Calculated properties

crystal	space group	system	method	remark	volume [Å³/atom]	measured
monoclinic Pd2Ni2GeSi3	Pm	(001)-plane biaxial strain: +1%	DFT-PBEsol	-	13.7	-
trigonal Ba2CaHf3O9	P-3m1	-	DFT-PBEsol	-	14.1	-
trigonal Mo2SeTe3	P3m1	(0001)-plane biaxial strain: -0.75%	PET-OMAD-S+D3(BJ) (machine-learned potential)	-	21.5	-
monoclinic Co3NiSi8	C2/m	(100)-plane biaxial strain: +2.4%	GFN1-xTB (tight binding)	-	14.3	-
orthorhombic ScB5P6	Amm2	-	GFN1-xTB (tight binding)	-	15.4	-
MnFePd	P3m1	-	DFT-PBEsol	not the ground state	13.3	-
tetragonal Al5P3As2	I-4m2	(110)-plane biaxial strain: -1.5%	DFT-r2SCAN	-	21.1	-
trigonal SnSi3O8	P3m1	-	DFT-PBEsol	-	19.5	-
tetragonal CdHg4S5	I-4m2	-	DFT-PBEsol	-	25.2	-
Pb3Se2Te	P-3m1	-	DFT-PBE	-	31.8	-
tetragonal KInF4	I-4m2	-	DFT-PBEsol	-	16.6	-
orthorhombic Hf3Zr2N5	Immm	-	DFT-PBEsol	-	11.5	-
trigonal YAl2Si2	P-3m1	pressure: 4 GPa	DFT-PBE	-	19.2	YAl2Si2 (P-3m1) at ambient pressure: volume = 20.06 Å³/atom (diffraction)
cubic FeAl	Pm-3m	-	DFT-PBE	-	12.0	volume = 12.32 Å³/atom (diffraction)
rhombohedral Al5As4Sb	R3m	-	DFT-PBEsol	-	24.1	-
tetragonal Zn4As2S	P4/mmm	-	DFT-PBE	-	19.9	-
Mg3ZnO4	R3m	-1% biaxial strain in the (0001) plane	DFT-PBE	-	9.7	-
cubic Cs3Sb	Fm-3m	pressure: 2 GPa	rSCAN	-	43.3	-
tetragonal Pb2HfZrO6	P4/mmm	pressure: 4 GPa	PET-OMat-S (machine-learned potential)	-	14.2	-
trigonal YbMg2Sb2	P-3m1	-	DFT-PBEsol	-	27.4	volume = 28.24 Å³/atom (diffraction)
rhombohedral InPbSe	R-3m	-	rev-vdW-DF2	-	33.4	-
AuCu5Sn4Bi2	Cm	-0.75% biaxial strain in the (001) plane	PET-OMAD-S (machine-learned potential)	-	19.7	-
orthorhombic SrPbSiGeO6	Pmmm	(001)-plane biaxial strain: -1.5%	PET-OMAD-S (machine-learned potential)	-	10.3	-
Zr3WRu2Si3	Amm2	+1% biaxial strain in the (100) plane	DFT-PBEsol	-	16.0	-